Simulation summary

According to DFT-r2SCAN, La2PdGe3 [Fmmm, orthorhombic] has an electric field gradient Vzz at Pd of 8.33 ×10²¹ V/m², a η of the EFG at Pd of 0.03, a Pd NQCC (absolute value) of 133 MHz and a position of the highest-frequency peak in the palladium NQR spectrum of 39.9 MHz.
According to r2SCAN+rVV10, BaLuCuTe2Se [Cmcm, orthorhombic] has an electric field gradient Vzz at Te of 9.49 ×10²¹ V/m², a η of the EFG at Te of 0.03, an electric field gradient Vzz at Se of 8.72 ×10²¹ V/m² and a η of the EFG at Se of 0.43.
At the DFT-r2SCAN level, Cs3Sr2CaF9 [P-3m1, trigonal] shows a volume per atom of 20.5 Å3/atom.
At the DFT-r2SCAN level, SrLa2SnN4 [Cmcm, orthorhombic] shows a shear elastic modulus of 42.9 GPa, an elastic modulus of 113 GPa, a Poisson's ratio (μ) of 0.32, a mass per unit volume of 6.15 g/cm³, a bulk modulus B of 102 GPa and an elastic anisotropy index Aᵁ of 1.4.
At the r2SCAN shifted to the HSE06 gap level, Zn3Sn2O7 [Cmc2_1, orthorhombic] shows a n (E ∥ a, λ = 589 nm) of 2.05, a refractive index at 589 nm for light polarized along b of 2.04 and a refractive index along the c axis at 589 nm of 2.06.
At the DFT-r2SCAN level, NaAgRhF6 [P42nm] shows an Ag 4d partial density of states at the Fermi level per eV per Ag atom of 0.68, a Rh 4d partial density of states at the Fermi level per eV per Rh atom of 1.41 and a F 2p partial density of states at the Fermi level per eV per F atom of 0.15.
At the DFT-HSE06 level, gamma0-lithium zinc silicate shows a calculated band gap of 5.85 eV.
According to DFT-r2SCAN, Y2Si3 [Cmcm] has a resistivity × MFP, worst axis of 37.5 ×10⁻¹⁶ Ω m².
At the DFT-r2SCAN level, Ag3Cr2TiSe6 [C2/m, monoclinic] shows a nearest-neighbour bond length d(Ag–Se) of 2.48 Å, a nearest-neighbour bond length d(Cr–Se) of 2.53 Å and a nearest-neighbour bond length d(Ti–Se) of 2.58 Å.
According to DFT-r2SCAN, Y2Ge5 [Pmmn] has a shear elastic modulus of 54.2 GPa, an elastic modulus of 133 GPa, a Poisson's ratio (μ) of 0.22, a mass per unit volume of 6.10 g/cm³, a bulk modulus B of 79.3 GPa and an elastic anisotropy index Aᵁ of 0.23.
According to r2SCAN+rVV10 shifted to the HSE06 gap, Tl4ScBr7 [C2/m, monoclinic] has a long-wavelength index of refraction of 2.13, an ε∞ of 4.53, an optical constant n at 589 nm of 2.22, a long-wavelength Δn of 0.085, a birefringence (λ = 589 nm) of 0.107 and an Abbe no. of 16.
According to r2SCAN+rVV10, HgIn2PaI6 [R3, rhombohedral] has an opposite-spin valence band edge below the VBM of 0.30 eV and a width of the fully spin-polarized energy window above the CBM of 0.53 eV.
According to DFT-r2SCAN, SrRhPt [Imma, orthorhombic] has an interband imaginary permittivity ε″ at 0.5 eV of 38, an interband imaginary permittivity ε″ at 0.75 eV of 55, an interband imaginary permittivity ε″ at 1 eV of 47, an interband imaginary permittivity ε″ at 1.25 eV of 38, an interband imaginary permittivity ε″ at 1.5 eV of 35 and an interband imaginary permittivity ε″ at 2 eV of 18.
At the DFT-r2SCAN level, Nb2NiRuSn2 [I-42d, tetragonal] shows a bulk modulus of 163 GPa.
At the r2SCAN + SOC level, Sr5CrN5 [C2/m] shows a spin-orbit-induced spin splitting in the valence band of 0.00 meV, a linear-in-k valence-band spin-splitting parameter of 0.00 eV Å, a spin splitting of the conduction band of 0.00 meV and a linear spin-splitting coefficient of the conduction band of 0.00 eV Å.
At the DFT-r2SCAN level, Mo3RhB3 [Cmcm, orthorhombic] shows an ε1 at 633 nm of -3.9 and an imaginary permittivity ε″ at 633 nm of 31.
According to r2SCAN+rVV10, Pt2RhS6 [C2/m, monoclinic] has an elastic stiffness C46 of 10.0 GPa.
According to DFT-HSE06, gadolinium diiodide [R3m, rhombohedral] has a calculated smallest direct gap of 1.40 eV and a calculated fundamental gap including spin–orbit effects of 0.66 eV.
At the DFT-r2SCAN level, MnNi14Pt [Amm2, orthorhombic] shows a μ_0M_s of 0.93 T and a spin polarization of the density of states at the Fermi level of -71 %.
According to DFT-r2SCAN, SrCa2Cu2Si2 [R-3m, rhombohedral] has a magnetization M of 0.05 μB per atom.
At the DFT-HSE06 level, Mn2GeS4 [Fd-3m, cubic] shows a calculated band gap of 0.48 eV.
According to DFT-r2SCAN, Zr3Co2 [C2/m, monoclinic] has an average partial charge on zirconium by Bader partitioning of 1.07 e and an average partial charge on cobalt by Bader partitioning of -1.61 e.
At the r2SCAN+rVV10 shifted to the HSE06 gap level, LiScUSe4 [Imma, orthorhombic] shows a calculated offset of the absorption onset above the band gap of 0.01 eV, a direct optical absorption onset E_onset at 10 μm⁻¹ of 2.37 eV, a direct absorption coefficient at 589 nm of 2.0 per μm and a maximum theoretical PV efficiency for a 0.5-micrometer-thick absorber (direct absorption only) of 20.2 %.
According to DFT-r2SCAN, Y2CoIr3Ge4 [P-4m2, tetragonal] has a mean Y Bader volume of 15.1 Å3, a mean Co Bader volume of 14.1 Å3, a mean Ir Bader volume of 23.1 Å3 and a mean Ge Bader volume of 15.1 Å3.
According to DFT-r2SCAN, Yb2O2(CN2) [P-3m1, trigonal] has a μ_0M_s of 0.25 T.
According to DFT-r2SCAN, cubic strontium magnesium molybdate has a calculated smallest direct gap of 2.50 eV. In experiments on Sr2MgMoO6 (I4/m), the band gap is 2.7 eV (powder, diffuse reflectance).
At the DFT-r2SCAN level, Fe2Pt8Ag [C2/m, monoclinic] shows an electronic density of states at the Fermi level N(EF) of 0.65 per eV per atom.
According to DFT-r2SCAN, Hf3S [Cmcm, orthorhombic] has an optical reflectivity R at 450 nm of 50 %, an optical reflectivity R at 550 nm of 55 %, an optical reflectivity R at 633 nm of 55 % and an optical reflectivity R at 650 nm of 56 %.
At the DFT-r2SCAN level, Eu2Pt2In [C2/c, monoclinic] shows an electric field gradient Vzz at Eu of 9.97 ×10²¹ V/m², a η of the EFG at Eu of 0.99, a Eu NQCC (absolute value) of 218 MHz, a position of the highest-frequency peak in the europium NQR spectrum of 57.7 MHz, an electric field gradient Vzz at In of -6.19 ×10²¹ V/m² and a η of the EFG at In of 0.15.
At the DFT-r2SCAN level, SrCaAu2Zn2 [P-3m1] shows an unscreened free-electron (Drude) plasma energy of 5.48 eV, a smallest principal Drude plasma energy ħω_p of 3.17 eV, an energy of the lowest-lying plasmon of 4.00 eV, a width of the transparency window above the plasmon of 0.00 eV, a localized surface plasmon resonance quality factor −ε1/ε2 at 633 nm of 0.74 and a solar absorptance of an opaque sample of 31 %.
At the r2SCAN+rVV10 level, NaEu4S5 [I4/m] shows an electric field gradient Vzz at Na of -0.42 ×10²¹ V/m², a η of the EFG at Na of 0.00, a Na NQCC (absolute value) of 1.05 MHz, a position of the highest-frequency peak in the sodium NQR spectrum of 0.524 MHz, an electric field gradient Vzz at Eu of -0.96 ×10²¹ V/m² and a η of the EFG at Eu of 0.09.
At the DFT-r2SCAN level, BaAuGa [P6_3/mmc, hexagonal] shows a nearest-neighbour bond length d(Au–Ga) of 2.63 Å and a nearest-neighbour bond length d(Ba–Au) of 3.55 Å.